Calculated properties

When monoclinic ScPS₂Te₂ in #5 is calculated with PBE+D3(BJ), the harmonic mean of the directional hole effective masses is 0.818 m_e.

We ran PBE on rhombohedral Sn₃GeTe₃Se in #160 (biaxially strained by -2% in the (0001) plane) and found that its E_strained − E_unstrained is 3.937 meV per atom and its direction-averaged in-plane stress σ_ip (positive for tension) is -0.951 GPa.

When cubic antiperovskite Ca₃NBi is calculated with r2SCAN, the volumetric mass density is 4.860 g/cm3, the ⟨d_NN⟩ is 2.650 angstrom, the a is 4.895 angstrom and the mean bond length between the Ca site and its 2 nearest neighbours is 2.447 angstrom. Measurements on Ca3NBi (Pm-3m) find a = 4.888 Å (powder X-ray diffraction).

When monoclinic Pb₃ZrTi₂O₉ in #6 is calculated with SevenNet-l3i5 (machine-learned potential), the bulk modulus B_0 is 54 GPa.